Calculated properties

beryllium molybdate (BeMoO4) [No. 216]; HSE; formation energy: -2.25 eV atom⁻¹
AgGaTe4Zn2 [No. 121], temperature: 600, bands: hse06, carriers: holes, doping: 19; strained cells' stresses (r2SCAN); longitudinal elastic modulus (AMSET input): 77 GPa
CrMnSi4 [No. 180]; r²SCAN; volume: 11.6 Å³ per atom
HoIr3O6 [C2/m]; r²SCAN; ρ: 11.11 g cm⁻³; energy relative to the most stable decomposition products: 257 meV atom⁻¹
tetragonal bismuth chloride oxide; r2SCAN+rVV10; magnetic moment: 0.00 μB/atom
B5CN4 [No. 82]; r²SCAN; ρ: 3.34 g cm⁻³; crystal binding energy relative to isolated atoms: 6.64 eV atom⁻¹; DOS(EF): 0.202 per eV per atom
β-AgI [P63mc]; r²SCAN; magnetic moment: 0.00 μB/atom
CaN2OW [No. 33]; rev-vdW-DF2; ρ: 7.35 g cm⁻³
B5BeGeMg [No. 64]; MPB, on r2SCAN with the gap of HSE06 (remark: the shortest wavelength that was tried); shortest wavelength with anomalous dispersion in a waveguide: 679 nm
ZrCl2 [P63/mmc]; HSE; computed minimum vertical gap between the valence and conduction bands: 2.01 eV
CaLaN3Nb2O3 [No. 6]; HSE; computed minimum vertical gap between the valence and conduction bands: 2.75 eV; ρ: 5.79 g cm⁻³
B7BeVZr3 [No. 156]; r²SCAN; formation energy: -0.90 eV atom⁻¹
As2MoTe2 [No. 194]; HSE; computed energy band gap: 1.08 eV
Y3GaN2 [P63/mmc]; r²SCAN; ρ: 5.59 g cm⁻³; energy relative to the most stable decomposition products: 117 meV atom⁻¹; crystal binding energy relative to isolated atoms: 5.57 eV atom⁻¹; DOS(EF): 0.33 per eV per atom
CuF6Ge [No. 2], temperature: 300; HSE (remark: without scattering by spins); lattice contribution to the thermal conductivity at 300 K, maximum over all directions (Boltzmann transport, HSE06): 4.81 W/(m K); mean lattice contribution to the thermal conductivity at 300 K with all elements monoisotopic (Boltzmann equation, HSE06): 3.60 W/(m K); lattice contribution to the a-axis thermal conductivity at 300 K (HSE06 + BTE): 3.22 W/(m K); BTE-calculated LTC along the b axis at 300 K using HSE06: 3.50 W/(m K); BTE-predicted c-direction phonon thermal conductivity κph at 300 K in HSE06: 4.79 W/(m K)
NaO9V4 [No. 7]; r2SCAN+U; shear modulus: 39 GPa; Young's modulus: 94 GPa
TlSbO2 [C2/c]; r2SCAN+rVV10; formation energy: -1.21 eV atom⁻¹
Al2N4TiZn [No. 7]; r²SCAN; static dielectric constant ε0: 11.0
Cd2GeMgSe2Te2 [No. 160]; r2SCAN+rVV10; magnetic moment: 0.00 μB/atom
ordered Mg0.5Cd0.5S [No. 160], temperature: 300; Boltzmann equation in PET-MAD, on a structure that the potential relaxed and DFT didn't; off-diagonal share of the lattice thermal conductivity at 300 K in an MLIP-based BTE calculation: 1.33 %; relative contribution of four-phonon processes to the scattering of heat-carrying modes at 300 K, from the Boltzmann transport equation with a machine-learned potential: 15.2 %; MFP below which phonons contribute 50% of κ_lat at 300 K (ML potential, BTE): 44.8 nm; phonon thermal conductivity along a at 300 K from the BTE with MLIP force constants: 11.61 W/(m K); lattice thermal conductivity along the b axis at 300 K from the Boltzmann transport equation with a machine-learning potential: 11.61 W/(m K); lattice thermal conductivity κL in the c direction at 300 K from the phonon BTE with a machine learning interatomic potential: 4.60 W/(m K)
AsCsTe [No. 114]; r2SCAN+rVV10; ρ: 4.19 g cm⁻³; energy relative to the most stable decomposition products: 49 meV atom⁻¹; crystal binding energy relative to isolated atoms: 2.81 eV atom⁻¹
alpha-silicon nitride; r²SCAN; computed minimum vertical gap between the valence and conduction bands: 5.40 eV [lab value: optical gap = 5.6 eV (powder, diffuse reflectance edge)]
B2SiTi4W [No. 140]; r²SCAN; volume: 13.2 Å³ per atom
FeAsSe [P21/c]; HSE; computed minimum vertical gap between the valence and conduction bands: 1.79 eV [lab value: band gap = 0.6 eV (arsenopyrite type, ceramic, thermal gap, from data at 600-900 K, resistivity versus temperature)]